Computed values

orthorhombic O4SnTi (space group Cmmm) by SevenNet-l3i5 (machine-learned potential) (remark: without LO-TO splitting) -> maximum zone-center phonon frequency (no LO-TO splitting) 725 cm^-1
MgZnIn4O8 (space group F-43m) by SevenNet-0 (machine-learned potential) (remark: without LO-TO splitting) -> maximum zone-center phonon frequency (no LO-TO splitting) 560 cm^-1
MAX-phase CGeNb2 by DFT-PBEsol (remark: without LO-TO splitting) -> maximum zone-center phonon frequency (no LO-TO splitting) 634 cm^-1
orthorhombic ordered Sn0.25Si0.25Ge0.5 (space group Pmm2) by PET-MAD-S 1.6 (machine-learned potential) (remark: without LO-TO splitting) -> maximum zone-center phonon frequency (no LO-TO splitting) 358 cm^-1
trigonal Al2NP (space group P3m1), +1% biaxial strain in the (0001) plane by DFT-PBEsol (remark: without LO-TO splitting) -> maximum zone-center phonon frequency (no LO-TO splitting) 645 cm^-1
orthorhombic Cu2TaZr (space group Pmma) by PET-OMat-S (machine-learned potential) (remark: without LO-TO splitting) -> maximum zone-center phonon frequency (no LO-TO splitting) 260 cm^-1
trigonal ordered InSe0.75S0.25 (space group P3m1) by PET-OMAD-S+D3(BJ) (machine-learned potential) (remark: without LO-TO splitting) -> maximum zone-center phonon frequency (no LO-TO splitting) 270 cm^-1
rhombohedral CdK4P2 (space group R-3m), -0.8% uniaxial strain along [11-20] by DFT-r2SCAN (remark: without LO-TO splitting) -> maximum zone-center phonon frequency (no LO-TO splitting) 345 cm^-1; vs experiment: unstrained CdK4P2 (R-3m): highest zone-centre phonon = 355 cm⁻¹ (powder, far-infrared absorption)
trigonal CHfN5V5 (space group P3m1) by PET-OMAD-S (machine-learned potential) (remark: without LO-TO splitting) -> maximum zone-center phonon frequency (no LO-TO splitting) 699 cm^-1
rhombohedral CHfN3Ti3 (space group R3m) by PET-OMAD-S (machine-learned potential) (remark: without LO-TO splitting) -> maximum zone-center phonon frequency (no LO-TO splitting) 671 cm^-1
KMgBi (space group P4/nmm) by DFT-r2SCAN (remark: without LO-TO splitting) -> maximum zone-center phonon frequency (no LO-TO splitting) 253 cm^-1
FeCoNi2 (space group Pmm2) by PET-OMat-S (machine-learned potential) (remark: without LO-TO splitting) -> maximum zone-center phonon frequency (no LO-TO splitting) 278 cm^-1
Hg2SSe (space group P3m1) by DFT-r2SCAN (remark: without LO-TO splitting) -> maximum zone-center phonon frequency (no LO-TO splitting) 240 cm^-1
trigonal CrMoN2 (space group P3m1) by PET-OMat-S (machine-learned potential) (remark: without LO-TO splitting) -> maximum zone-center phonon frequency (no LO-TO splitting) 617 cm^-1
rutile GeO2 (space group P42/mnm), +2.4% biaxial strain in the (001) plane by rigid-ion Morse (force field) (remark: without LO-TO splitting) -> maximum zone-center phonon frequency (no LO-TO splitting) 930 cm^-1; vs experiment: unstrained GeO2 (rutile, P42/mnm): highest zone-centre phonon = 870 cm⁻¹ (B2g Raman)
InGaSeTe (space group Ima2) by PET-OMat-S (machine-learned potential) (remark: without LO-TO splitting) -> maximum zone-center phonon frequency (no LO-TO splitting) 204 cm^-1
A15 IrTi3, -2.4% uniaxial strain along [111], other dimensions held by PET-MAD-S 1.6 (machine-learned potential) (remark: without LO-TO splitting) -> maximum zone-center phonon frequency (no LO-TO splitting) 319 cm^-1
nickel bromide (NiBr2), 2D sheet by DFT-PBE (remark: without LO-TO splitting) -> maximum zone-center phonon frequency (no LO-TO splitting) 206 cm^-1
triclinic GeIn8O16Si (space group P-1) by MACE-MPA-0+D3(BJ) (machine-learned potential) (remark: without LO-TO splitting) -> maximum zone-center phonon frequency (no LO-TO splitting) 752 cm^-1
CsLaSeTe (space group Pmm2) by PET-MAD-S 1.6 (machine-learned potential) (remark: without LO-TO splitting) -> maximum zone-center phonon frequency (no LO-TO splitting) 168 cm^-1
rhombohedral germanium monosulfide (GeS) (space group R3m) by RPBE (remark: doubtful: it relaxed to a cell whose proportions differ from the given one's by over 8%; without LO-TO splitting) -> maximum zone-center phonon frequency (no LO-TO splitting) 224 cm^-1
tetragonal hafnium oxide, +0.5% uniaxial strain along [001] by DFT-PBE (remark: without LO-TO splitting) -> maximum zone-center phonon frequency (no LO-TO splitting) 659 cm^-1; vs experiment: unstrained HfO2 (P21/c): highest zone-centre phonon = 773 cm⁻¹ (Raman scattering)
monoclinic arsenic telluride (As2Te3) (space group C2/m), -0.8% uniaxial strain along [100] by PBE+D3(BJ) (remark: without LO-TO splitting) -> maximum zone-center phonon frequency (no LO-TO splitting) 189 cm^-1; vs experiment: unstrained As2Te3 (alpha, monoclinic, C2/m): highest zone-centre phonon = 200 cm⁻¹ (powder, 300 K, Raman spectroscopy)
tetragonal CNNbTi (space group P4/mmm) by DFT-r2SCAN (remark: without LO-TO splitting) -> maximum zone-center phonon frequency (no LO-TO splitting) 581 cm^-1
trigonal ordered Al0.5Ga0.5N (space group P3m1) by PET-OMat-S (machine-learned potential) (remark: without LO-TO splitting) -> maximum zone-center phonon frequency (no LO-TO splitting) 687 cm^-1
cubic F4InRu (space group P-43m) by MACE-MPA-0 (machine-learned potential) (remark: without LO-TO splitting) -> maximum zone-center phonon frequency (no LO-TO splitting) 417 cm^-1
rhombohedral Ga4PbSi (space group R3m) by MACE-MPA-0 (machine-learned potential) (remark: without LO-TO splitting) -> maximum zone-center phonon frequency (no LO-TO splitting) 213 cm^-1
orthorhombic bismuth niobate (BiNbO4) (space group Cmmm) by DFT-PBEsol (remark: without LO-TO splitting) -> maximum zone-center phonon frequency (no LO-TO splitting) 726 cm^-1; vs experiment: BiNbO4 (Pnna): highest zone-centre phonon = 894 cm⁻¹ (powder, Raman scattering at room temperature)
cubic CsPbF3 (space group Pm-3m), -2% biaxial strain in the (001) plane by DFT (LDA) (remark: without LO-TO splitting) -> maximum zone-center phonon frequency (no LO-TO splitting) 307 cm^-1
Pb3In2O5F2 (space group I4/mmm) by DFT-PBE (remark: doubtful; without LO-TO splitting) -> maximum zone-center phonon frequency (no LO-TO splitting) 616 cm^-1
BaCaHf2O6 (space group Amm2) by MACE-MPA-0 (machine-learned potential) (remark: without LO-TO splitting) -> maximum zone-center phonon frequency (no LO-TO splitting) 785 cm^-1
La2TiN2S2 (space group P-6m2) by PET-MAD-S 1.6 (machine-learned potential) (remark: without LO-TO splitting) -> maximum zone-center phonon frequency (no LO-TO splitting) 487 cm^-1